DFT results

r2SCAN gives corundum-type In2S3 a volume of 22.3 Å³/atom. When In2S3 (R-3c) is measured, the volume is 21.83 Å³/atom (diffraction). r2SCAN predicts that neutral Ga on the Ir site in BaIrPtGa2 (P4/nmm, No. 129) (30-atom cell) has a density of states within about 0.4 eV of the Fermi level of 0.468 states/eV per atom. r2SCAN gives the (001) surface plane of YPdGa (Pnma, No. 62) (3.8 Å film) a mean distance to the nearest neighbour of 2.574 Å, a distance between the film's outermost nuclei of 2.695 Å and a shortest distance between two atoms of 2.543 Å. HSE06 gives a (110) thin film of Y3Zn2Ga (about 8 Å thick, with Al for the outermost Ga) a work function of 3.74 eV.